First-principles data

In the lab, ZnS (sphalerite, F-43m) shows a band gap of 3.8 eV (p-type). HSE gives ZnS (P63mc) (at 7.5 GPa) a calculated smallest valence-to-conduction band gap at the same k-point of 3.801 eV.
HSE gives CdBe₄S₃Te₂ (Imm2) a calculated smallest valence-to-conduction band gap at the same k-point of 2.099 eV.
In the lab, unstrained CdAl2Se4 (I-4) shows a band gap of 3.07 eV (single crystal, 85 K, transmittance and reflectance). GGA-PBEsol gives CdAl₂Se₄ (I-4) (on the lattice of CdAl2S4) a calculated smallest valence-to-conduction band gap at the same k-point of 2.216 eV.
LC-ωPBE predicts that Ga₂Al₂PAs₃ (P3m1) has a calculated smallest valence-to-conduction band gap at the same k-point of 6.615 eV.